[DD-RSH-CAM] orthorhombic strontium orthostannate (Cmce), -3% biaxial strain in the (100) plane, other dimensions held: theoretical E_g^dir = 7.070 eV; vs lab value: unstrained Sr2SnO4 (Cmce): optical gap = 4.6 eV (roughly, at an unstated temperature, by optical absorption)
[HISS] monoclinic Sn₃Ba₂O₈ (C2/m), +1.5% biaxial strain in the (001) plane, other dimensions held: theoretical E_g^dir = 5.250 eV, strain energy per atom = 5.269 meV per atom, mean in-plane stress (negative in compression) = 3.412 GPa
[vdW-DF-C09] tetragonal MgK₂GeO₄ (I-4): theoretical E_g^dir = 3.610 eV
[HSE06 hybrid DFT] Pb2ScTaO6 (P4/mmm), on the lattice of Pb2AlTaO6: theoretical E_g^dir = 2.767 eV
[GW (G0W0 from HSE06)] orthorhombic InSc₆YN₈ (Cmmm): theoretical E_g^dir = 1.589 eV
[rev-vdW-DF2] monoclinic ordered NaInS₁.₅Se₀.₅ (C2), on the lattice of Ag2In2S3Se: theoretical E_g^dir = 2.024 eV; vs lab value: unstrained NaInS1.5Se0.5 (alloy, R-3m): band gap = 2.89 eV (optical reflectance)
[HSE06 hybrid DFT] rhombohedral InCsC₂S₆ (R-3): theoretical E_g^dir = 2.038 eV
[HSE06 hybrid DFT] orthorhombic indium vanadate (Cmcm), +1.5% biaxial strain in the (100) plane: theoretical E_g^dir = 4.717 eV
[DD-RSH-CAM] tetragonal ordered In₀.₅Al₀.₅Sb (P-4m2): theoretical E_g^dir = 0.891 eV
[HSE06 hybrid DFT] orthorhombic calcium orthostannate (Pbam), -3% biaxial strain in the (001) plane: theoretical E_g^dir = 4.661 eV, strain energy per atom = 20.42 meV per atom, mean in-plane stress (negative in compression) = -8.616 GPa; vs lab value: unstrained Ca2SnO4 (Pbam): band gap = 5.05 eV
[DSH] SrZn2O3 (Immm): theoretical E_g^dir = 4.593 eV
[r²SCAN+D3(BJ)] orthorhombic zinc antimony nitride (Cmc2₁), on the lattice of Zn2PN3: theoretical E_g^dir = 1.228 eV; vs lab value: Zn2SbN3 (alloy, P63mc): band gap = 1.55 eV (film, 4.25 K, near-band-edge photoluminescence)
[r²SCAN-L] AlNbO4 (F-43m), on the lattice of AlVO4: theoretical E_g^dir = 5.312 eV
[HSE06 hybrid DFT] In2GeF4 (I4/mmm): theoretical E_g^dir = 2.584 eV
[B3PW91] 4H-ZnS (P63mc), +2.25% shear strain between [1-100] and [11-20]: theoretical E_g^dir = 3.666 eV; vs lab value: unstrained ZnS (4H, P63mc): band gap = 3.85 eV
[HSE06+D3(BJ)] β-arsenic tritelluride, -1.5% uniaxial strain along [0001]: theoretical E_g^dir = 0.196 eV, strain energy per atom = 1.144 meV per atom, uniaxial normal stress (compression negative) = -1.020 GPa; vs lab value: unstrained As2Te3 (C2/m): band gap = 1.0 eV (298 K)
[GW (G0W0 from r²SCAN)] LiSn2Br5 (P-1), on the lattice of LiSn2Cl5: theoretical E_g^dir = 3.062 eV
[HISS] rhombohedral BTO (R3m), +1.6% biaxial strain in the (11-20) plane: theoretical E_g^dir = 5.254 eV; vs lab value: unstrained BaTiO3 (tetragonal, P4mm): smallest direct gap = 3.13 eV (single crystal, 298 K, from k^2 extrapolation, optical absorption edge)
[M06-2X] Ge3SiO8 (R-3), on the lattice of Sn3SiO8: theoretical E_g^dir = 4.900 eV
[TM] monoclinic ScLuO₄ (Cm): theoretical E_g^dir = 3.755 eV
[r2SCAN meta-GGA] triclinic MoLuO₄Br (P-1), +1.6% uniaxial strain along [001]: theoretical E_g^dir = 2.572 eV
[MVS] tetragonal Cs₂PoI₆ (I4/m): theoretical E_g^dir = 2.593 eV
[HSE06 hybrid DFT] orthorhombic ordered Al₁.₅Ga₀.₅CO (Fmm2), -1.6% uniaxial strain along [010]: theoretical E_g^dir = 2.234 eV, strain energy per atom = 2.204 meV per atom, uniaxial normal stress (compression negative) = -3.900 GPa
[HSE06 hybrid DFT] rhombohedral scandium aluminate (R-3c): theoretical E_g^dir = 5.782 eV
[r²SCAN0] monoclinic HgAg₂GeS₃Te (Cm), +3% biaxial strain in the (001) plane (remark: doubtful): theoretical E_g^dir = 1.692 eV
[RS-DDH] tetragonal WCdBa₂O₆ (I4/m): theoretical E_g^dir = 5.130 eV
[evGW0@r²SCAN] half-Heusler ZrNiGe (F-43m), -1.5% biaxial strain in the (001) plane: theoretical E_g^dir = 1.833 eV
[DFT-LDA] tetragonal AgK₂PO₄ (I-42m): theoretical E_g^dir = 2.383 eV
[HSE06 hybrid DFT] rhombohedral HfMg₂GeSe₆ (R3): theoretical E_g^dir = 0.826 eV
[DFT (PBEsol)] tetragonal Al₃PSb₂ (I-4m2), -4.5% biaxial strain in the (001) plane, other dimensions held: theoretical E_g^dir = 0.690 eV
[HSE06 hybrid DFT] rhombohedral AlBN₂ (R3m), +1.5% shear strain between [1-100] and [0001]: theoretical E_g^dir = 5.188 eV
[evGW0@PBEsol] monoclinic ordered CdSe₀.₇₅Te₀.₂₅ (Cm): theoretical E_g^dir = 1.126 eV